DFT results

- Hf5Mo2N8Ti (No. 10): PET-OMat-S (machine-learned potential) bulk elastic modulus 270 GPa
- K4NiPdTe4 (No. 12): PET-OMat-S (machine-learned potential) bulk elastic modulus 23 GPa
- CoAsTe (P213): MACE-MPA-0 (machine-learned potential) bulk elastic modulus 110 GPa
- AlCu4Ga5Sc2 (No. 65): PET-OMat-S (machine-learned potential) bulk elastic modulus 94 GPa
- Mg2O8V3 (No. 12): PET-OMat-S (machine-learned potential) bulk elastic modulus 132 GPa
- Ag3AlAu4 (No. 123): PET-OMat-S (machine-learned potential) bulk elastic modulus 110 GPa
- CoMn4Ni3 (No. 229): PET-OMat-S (machine-learned potential) bulk elastic modulus 164 GPa
- Hf3Pd4Ti4Zr (No. 107): PET-OMat-S (machine-learned potential) bulk elastic modulus 131 GPa
- cubic SRO (No. 221): DFT-PBEsol (remark: doubtful) bulk elastic modulus 181 GPa [experimental value: SrRuO3 (orthorhombic perovskite, Pnma): bulk modulus 192 GPa (powder, 300 K, high-pressure XRD equation of state)]
- Al3Ti2Zn (No. 65): PET-MAD-S 1.6 (machine-learned potential) bulk elastic modulus 101 GPa
- AlGaMgS3Te (No. 1): DFT-r2SCAN bulk elastic modulus 42 GPa
- CsPdRbSe2 (No. 12): DFT-r2SCAN bulk elastic modulus 29 GPa
- As2MnY6 (No. 189): MACE-MPA-0 (machine-learned potential) bulk elastic modulus 58 GPa
- HfSbTe (No. 71): SevenNet-0 (machine-learned potential) (remark: doubtful: it relaxed to a cell whose proportions differ from the given one's by over 8%) bulk elastic modulus 69 GPa
- Cd2Co6Si3Zn (No. 65): DFT-PBEsol (remark: doubtful: it relaxed to a cell whose proportions differ from the given one's by over 8%) bulk elastic modulus 186 GPa
- Fe2Co3Ge (P-3m1): DFT-PBEsol bulk elastic modulus 212 GPa